Simulation summary

| compound | symmetry | case | functional | calculated band gap E_g [eV] | measured |
|---|---|---|---|---|---|
| AlScLa2O6 | P4/mmm | - | LAK | 3.5 | - |
| barium calcium tungstate | I4/m | - | DFT-r2SCAN | 3.3 | band gap = 3.6 eV (powder, diffuse reflectance) |
| ordered SnS1.25Se0.75 | R3m | under biaxial strain of +1.6% in the (0001) plane, other dimensions fixed | HSE06@PBE | 1.3 | unstrained SnS1.25Se0.75 (alloy, P-3m1): optical gap = 1.71 eV (300 K, piezoreflectance) |
| SnS2 | - | sheet | TPSS | 1.7 | - |
| CdCa3O4 | Cmmm | uniaxially strained by -0.5% along [100] | HSE06@PBE | 4.3 | - |
| Si2CGe | P-6m2 | 3 GPa | DFT-HSE06 | 0.0 | - |
| PtNa2O6 | R-3 | - | DFT-HSE06 | 2.7 | - |
| Zr4CN3 | Pm-3m | - | TPSS | 0.0 | - |
| Hf4P2Se3OCl2 | - | 2D slab | HSE06@PBE | 1.0 | - |
| SnGe6Pb | P3m1 | +2.25% (0001) biaxial strain | AM05 | 0.0 | - |
| ordered Ge0.5Sn0.5O2 | Cmmm | - | GW (G0W0@LDA) | 2.9 | - |
| Sn5Si3 | Cm | +2.25% shear strain between [010] and [001] | optB88-vdW | 0.0 | - |
| ZnRh | Pm-3m | - | DFT-PBEsol | 0.0 | - |
| InAl2P3 | P3m1 | at 4 GPa | DFT-PBEsol | 1.1 | - |
| ordered Sn0.25Si0.75C | P3m1 | +1.5% (0001) biaxial strain | DFT-PBEsol | 1.2 | - |
| CoPtGeSi | Pm | on the lattice of CoNiGeSi | DFT-PBE | 0.0 | - |
| hcp La | P63/mmc | - | PW91 | 0.0 | La (Fm-3m): band gap = 0 eV (a metal, no gap) |
| In3GaSe2S2 | P3m1 | -1.5% biaxial strain in the (0001) plane | HSE06@PBE | 1.6 | - |
| příbramite (copper antimony diselenide) | Pnma | - | PBE+D3(BJ) | 0.5 | band gap = 1.09 eV (approximate value) |
| In3SbTe6 | - | 2D slab, using the Bi3SbTe6 cell parameters | DFT-PBEsol | 0.4 | - |
| SnRh2Ir | I4/mmm | - | DFT-PBE | 0.0 | - |
| Bi2Ag3Ni3 | Pm | - | DFT-PBE | 0.0 | - |
| HfSTe | R3m | - | HSE06+D3(BJ)-ATM | 0.7 | - |
| I-gold(I) bromide | - | -1% (110) biaxial strain | HSE06@PBE | 2.3 | - |